* TmZn in #221: HSEsol elastic modulus C33 108 GPa, elastic modulus C44 60.6 GPa, elastic modulus C66 60.6 GPa; vs measured: C44 52.2 GPa (300 K)
* spinel manganese ferrite: BLYP elastic modulus C33 192 GPa, elastic modulus C44 69.2 GPa, elastic modulus C66 69.2 GPa
* layered perovskite strontium pyroniobate in #36: r2SCANh clamped-ion dielectric permittivity ε(∞) 4.15
* Sc2Co in #140: r2SCAN+D4 volume per atom 18.5 Å³/atom; vs measured: volume 19.04 Å³/atom (diffraction)
* K2CuNbS4 in #70, r2SCAN+rVV10 optimized structure: PBE0 calculated band gap Eg 3.71 eV
* ferrous metasilicate orthopyroxene: r2SCAN+rVV10 (remark: in its own antiferromagnetic order) net spin moment 0.00 μB/atom
* KBaB5O9 in #14: HSE06+D3 a-axis length 6.654 Å, b-axis lattice constant 14.404 Å, cell parameter along the c axis 8.361 Å, unit cell parameter beta 104.84 °
* brannerite-type magnesium metavanadate in #12: PBEsol b-axis lattice constant 3.462 Å, cell parameter along the c axis 6.702 Å, unit cell parameter beta 113.00 °; vs measured: a = 9.279, b = 3.502, c = 6.731 Å (powder, X-ray diffraction, on the paper's own axes)
* CdI2-type cobalt(II) bromide: rVV10 a-axis length 3.779 Å, cell parameter along the c axis 5.960 Å; vs measured: a = 3.69 Å
* EuIrGe3 in #107: optB88-vdW (remark: in its own antiferromagnetic order) net spin moment 0.00 μB/atom; vs measured: saturation moment per atom 1.4 μB (single crystal, in a saturating field, high-field magnetization)
* Ti2CS in P63/mmc: BEEF-vdW bulk modulus B0 176 GPa; vs measured: bulk modulus 140 GPa (hexagonal MAX phase, polycrystal, 298 K, sound velocities)
* NaBa4Sb3O12 in #229: BLYP ε(0) 44.9; vs measured: static permittivity 14.8 (cubic, at 1 MHz)
* spinel tin nitride in #227: rev-vdW-DF2 volume per atom 13.4 Å³/atom
* orthorhombic lanthanum scandate in #62: r2SCAN+D4 volume per atom 13.2 Å³/atom; vs measured: volume 13.31 Å³/atom (diffraction)
* CoPt3 in Pm-3m: optB88-vdW volume per atom 14.7 Å³/atom; vs measured: volume 14.06 Å³/atom (diffraction)
* Ag2WO4 (silver tungstate) in #34: r2SCAN (remark: the highest polar mode's) ωTO(Γ) 888 cm-1
* β-triniobium octabromide: LDA (remark: without LO-TO splitting) highest Γ-point phonon frequency 318 cm-1; vs measured: highest zone-centre phonon 310 cm⁻¹ (300 K, polarized Raman scattering)
* ZnTa2O6 (zinc tantalate) in #136: PBE0 calculated smallest valence-to-conduction band separation at the same k-point 5.28 eV; vs measured: ZnTa2O6 (Pbcn): band gap 4.36 eV
* santarosaite (copper metaborate), r2SCAN+rVV10 optimized structure: HSE06 (remark: on the structure from r²SCAN+rVV10, of the electrons alone, at long wavelengths) refractive index (RI) 1.77, birefringence 0.0238; vs measured: refractive index 1.75 (at 589 nm), size of the birefringence 0.0031 (at 800 nm, 293 K, static birefringence at the 1.55 eV probe energy)
* hcp Ru in P63/mmc: MS2 elastic modulus C33 717 GPa, elastic modulus C44 208 GPa, elastic modulus C66 214 GPa; vs measured: C33 624 GPa, C44 189.1 GPa, C66 187.5 GPa (hcp, 300 K)
* Th3P4-type La3Se4: r2SCAN+rVV10 compressional wave velocity vp 4.08 km s⁻¹, shear wave velocity 2.05 km s⁻¹, ΘD 229 K; vs measured: Debye temperature 195 K (calorimetric)
* CeIr2 in #227: PBE heat of formation -0.77 eV/atom
* kagome metal CsTi3Bi5: vdW-DF3-opt2 heat of formation -0.33 eV/atom
* C14 TaMn2: RPBE a-axis length 4.849 Å, cell parameter along the c axis 7.988 Å; vs measured: a = 4.864, c = 7.943 Å (C14)
* rock-salt silver chloride: AM05 volume per atom 20.6 Å³/atom; vs measured: volume 21.33 Å³/atom (diffraction)
* CoPS3 in C2/m: MS2 volume per atom 19.1 Å³/atom
* rock-salt RbBr in Fm-3m, on the r2SCAN+rVV10 structure: DD-RSH-CAM with spin-orbit coupling calculated smallest valence-to-conduction band separation at the same k-point 7.63 eV; vs measured: band gap 7.4 eV (rocksalt)
* black orthorhombic cesium lead iodide: SCAN heat of formation -1.11 eV/atom; vs measured: formation enthalpy -538.9 kJ/mol (solution calorimetry in DMSO)
* monoclinic Fe4Al13: rVV10 volume per atom 14.4 Å³/atom
* CsB3O5 (cesium triborate) in #19, at the r2SCAN geometry: GLLB-SC calculated band gap Eg 10.02 eV; vs measured: optical gap 7.42 eV (absorption edge)
* HgF2 (mercuric fluoride) in #225: r2SCAN+rVV10 cohesive energy (Ec) 2.49 eV/atom; vs measured: cohesive energy 2.25 eV per atom (heats of formation)
* pseudo-hollandite TlCr5Se8: LDA m_spin(Cr) 2.27 Bohr magnetons